Formula & Space group & Case & Theory & Result & experiment \\
\hline
BeCdSSe & P3m1 & -3.6% biaxial strain in the (0001) plane & DFT-PBEsol & lattice constant a 3.661 Å; lattice constant c 6.705 Å; density 4.959 g/cm³; mean distance to the nearest neighbour 2.262 Å; shortest distance from Be to its first shell of neighbours 2.189 Å; longest distance from Be to its first shell of neighbours 2.202 Å & - \\
hcp lutetium & - & under 2 GPa pressure & DFT-PBEsol & lattice constant a 3.405 Å; lattice constant c 5.280 Å; density 10.96 g/cm³; mean distance to the nearest neighbour 3.292 Å; shortest distance from Lu to its first shell of neighbours 3.292 Å; longest distance from Lu to its first shell of neighbours 3.405 Å & Lu (P63/mmc) at ambient pressure: a = 3.5, c = 5.5 Å (293 K); Lu (hexagonal, P63/mmc) at ambient pressure: density 9.84 g/cm³ (298 K) \\
tetragonal YC2 & I4/mmm & at 3 GPa & DFT (r2SCAN) & lattice constant a 3.639 Å; lattice constant c 6.154 Å; density 4.601 g/cm³; mean distance to the nearest neighbour 1.672 Å; shortest distance from Y to its first shell of neighbours 2.431 Å; longest distance from Y to its first shell of neighbours 2.653 Å & YC2 (CaC2 type, I4/mmm) at ambient pressure: density 4.528 g/cm³; YC2 (tetragonal, CaC2 type, I4/mmm) at ambient pressure: a = 3.66, c = 6.169 Å \\
alpha-tantalum hemicarbide & P3̄m1 & +3% uniaxial strain parallel to [0001] & DFT-PBEsol & lattice constant a 3.076 Å; lattice constant c 5.068 Å; density 14.95 g/cm³; mean distance to the nearest neighbour 2.185 Å; shortest distance from Ta to its first shell of neighbours 2.185 Å; longest distance from Ta to its first shell of neighbours 2.185 Å & unstrained Ta2C (P-3m1): density 14.9 g/cm³ (X-ray density); unstrained Ta2C (hexagonal, P-3m1): a = 3.1, c = 4.93 Å \\
hexagonal close-packed osmium & - & (0001)-plane biaxial strain: -1.6% & DFT-PBEsol & lattice constant a 2.684 Å; lattice constant c 4.341 Å; density 23.32 g/cm³; mean distance to the nearest neighbour 2.667 Å; shortest distance from Os to its first shell of neighbours 2.667 Å; longest distance from Os to its first shell of neighbours 2.684 Å & unstrained Os (P63/mmc): density 22.61 g/cm³ (wrought metal); unstrained Os (hcp, P63/mmc): a = 2.73, c = 4.31 Å (298 K) \\
B4 zinc oxide & - & (0001)-plane biaxial strain: +3.6% & DFT-PBEsol & lattice constant a 3.354 Å; lattice constant c 5.019 Å; density 5.526 g/cm³; mean distance to the nearest neighbour 2.002 Å; shortest distance from O to its first shell of neighbours 2.002 Å; longest distance from O to its first shell of neighbours 2.003 Å & unstrained ZnO (hexagonal (6mm), P63mc): density 5.68 g/cm³ (single crystal); unstrained ZnO (wurtzite, P63mc): a = 3.249, c = 5.205 Å (synthetic) \\
ordered CdS₀.₅Se₀.₅ & P4̄m2 & +2% uniaxial strain parallel to [001] & DFT-PBEsol & lattice constant a 4.181 Å; lattice constant c 6.076 Å; density 5.251 g/cm³; mean distance to the nearest neighbour 2.564 Å; shortest distance from Se to its first shell of neighbours 2.627 Å; longest distance from Se to its first shell of neighbours 2.627 Å & - \\
bcc rubidium & - & - & DFT-PBEsol & lattice constant a 5.573 Å; density 1.640 g/cm³; mean distance to the nearest neighbour 4.826 Å; shortest distance from Rb to its first shell of neighbours 4.826 Å; longest distance from Rb to its first shell of neighbours 4.826 Å & a = 5.63 Å (bcc), density 1532 kg/m³ (bcc, 293 K) \\
hexagonal close-packed titanium & - & (0001)-plane biaxial strain: -1.2% & DFT-PBEsol & lattice constant a 2.867 Å; lattice constant c 4.634 Å; density 4.819 g/cm³; mean distance to the nearest neighbour 2.848 Å; shortest distance from Ti to its first shell of neighbours 2.848 Å; longest distance from Ti to its first shell of neighbours 2.867 Å & unstrained Ti (P63/mmc): a = 2.951, c = 4.679 Å, density 4.5 g/cm³ (298 K) \\
rutile zinc fluoride & - & - & DFT-PBEsol & lattice constant a 4.719 Å; lattice constant c 3.129 Å; density 4.928 g/cm³; mean distance to the nearest neighbour 2.028 Å & a = 4.703, c = 3.134 Å (rutile), density 5 g/cm³ (298 K) \\
delta-AuSn & P6₃/mmc & (112̄0)-plane biaxial strain: +2% & DFT-PBEsol & lattice constant a 4.371 Å; lattice constant c 5.651 Å; density 11.50 g/cm³; mean distance to the nearest neighbour 2.845 Å; shortest distance from Au to its first shell of neighbours 2.826 Å; longest distance from Au to its first shell of neighbours 2.871 Å & unstrained AuSn (NiAs type, P63/mmc): a = 4.328 Å; unstrained AuSn (δ, P63/mmc): density 11700 kg/m³ \\
fluorite calcium fluoride & - & - & DFT-PBEsol & lattice constant a 5.425 Å; density 3.248 g/cm³; mean distance to the nearest neighbour 2.349 Å; shortest distance from F to its first shell of neighbours 2.349 Å; longest distance from F to its first shell of neighbours 2.349 Å & a = 5.45 Å, density 3.18 g/cm³ (CaF2 type) \\
HfTiC & Cmmm & - & DFT-PBEsol & lattice constant a 7.003 Å; lattice constant b 7.639 Å; lattice constant c 3.228 Å; density 9.169 g/cm³; mean distance to the nearest neighbour 2.160 Å & - \\
ZrNCl & R-3m & at 3 GPa & PBE+D3(BJ) & lattice constant a 3.576 Å; lattice constant c 26.49 Å; density 4.776 g/cm³; mean distance to the nearest neighbour 2.319 Å; shortest distance from Cl to its first shell of neighbours 2.727 Å; longest distance from Cl to its first shell of neighbours 3.043 Å & ZrNCl (R-3m) at ambient pressure: a = 3.605, c = 27.672 Å (single crystal, single-crystal X-ray diffraction) \\
tetragonal silicon disulfide & - & (001)-plane biaxial strain: -1.5% & DFT-PBEsol & lattice constant a 5.417 Å; lattice constant c 8.751 Å; density 2.385 g/cm³; mean distance to the nearest neighbour 2.140 Å; shortest distance from Si to its first shell of neighbours 2.140 Å; longest distance from Si to its first shell of neighbours 2.140 Å & unstrained SiS2 (I-42d): a = 5.42, c = 8.718 Å (X-ray diffraction); unstrained SiS2 (Ibam): density 2020 kg/m³ (298 K) \\
KTaO3 & Pm-3m & - & DFT (r2SCAN) & lattice constant a 3.996 Å; density 6.976 g/cm³; mean distance to the nearest neighbour 2.163 Å; shortest distance from K to its first shell of neighbours 2.826 Å; longest distance from K to its first shell of neighbours 2.826 Å & a = 3.989 Å (single crystal), density 7.012 g/cm³ (cubic perovskite) \\
kotulskite (palladium monotelluride) & - & under 3 GPa pressure & DFT-PBEsol & lattice constant a 4.126 Å; lattice constant c 5.565 Å; density 9.475 g/cm³; mean distance to the nearest neighbour 2.758 Å; shortest distance from Te to its first shell of neighbours 2.758 Å; longest distance from Te to its first shell of neighbours 2.758 Å & PdTe (hexagonal NiAs-type, P63/mmc) at ambient pressure: a = 4.153, c = 5.673 Å (300 K, powder XRD); PdTe (kotulskite, nickeline type, P63/mmc) at ambient pressure: density 9.18 g/cm³ \\
lead metaantimonate & P3̄1m & (0001)-plane biaxial strain: -1% & DFT-PBEsol & lattice constant a 5.281 Å; lattice constant c 5.429 Å; density 6.923 g/cm³; mean distance to the nearest neighbour 2.063 Å; shortest distance from O to its first shell of neighbours 2.002 Å; longest distance from O to its first shell of neighbours 2.002 Å & unstrained PbSb2O6 (P-31m): a = 5.301, c = 5.379 Å (diffraction) \\
cadmium oxide & Fm3̄m & - & DFT-PBEsol & lattice constant a 4.707 Å; density 8.178 g/cm³; mean distance to the nearest neighbour 2.354 Å; mean distance from Cd to its 6 nearest neighbours 2.354 Å & a = 4.7 Å, density 8150 kg/m³ (cubic, 298 K) \\
face-centered cubic gold & - & under 3 GPa pressure & DFT-PBEsol & lattice constant a 4.060 Å; density 19.55 g/cm³; mean distance to the nearest neighbour 2.871 Å; shortest distance from Au to its first shell of neighbours 2.871 Å; longest distance from Au to its first shell of neighbours 2.871 Å; change in volume -1.609 % & Au (Fm-3m) at ambient pressure: density 19.32 g/cm³ (cast); Au (fcc, Fm-3m) at ambient pressure: a = 4.078 Å (298 K) \\
rock-salt rubidium fluoride & - & - & DFT-PBEsol & lattice constant a 5.609 Å; density 3.933 g/cm³; mean distance to the nearest neighbour 2.804 Å; mean distance from Rb to its 6 nearest neighbours 2.804 Å & a = 5.64 Å (cF8), density 3.843 g/cm³ (rock salt, 300 K, X-ray density) \\
YScGaN₃ & P3m1 & (0001)-plane biaxial strain: -2.25% & DFT-PBEsol & lattice constant a 3.158 Å; lattice constant c 7.777 Å; density 6.071 g/cm³; mean distance to the nearest neighbour 2.210 Å; shortest distance from Ga to its first shell of neighbours 2.153 Å; longest distance from Ga to its first shell of neighbours 2.181 Å & - \\
SrGaSiH & P3m1 & - & DFT-PBEsol & lattice constant a 4.147 Å; lattice constant c 4.838 Å; density 4.296 g/cm³; mean distance to the nearest neighbour 2.098 Å & a = 4.188, c = 5.003 Å (diffraction) \\
Mg2Si & Fm-3m & - & DFT-PBEsol & lattice constant a 6.320 Å; density 2.018 g/cm³; mean distance to the nearest neighbour 2.737 Å; shortest distance from Si to its first shell of neighbours 2.737 Å; longest distance from Si to its first shell of neighbours 2.737 Å & a = 6.351 Å (β, cubic, precipitate phase in Al-Mg-Si alloys), density 2 g/cm³ (293 K, approximate value) \\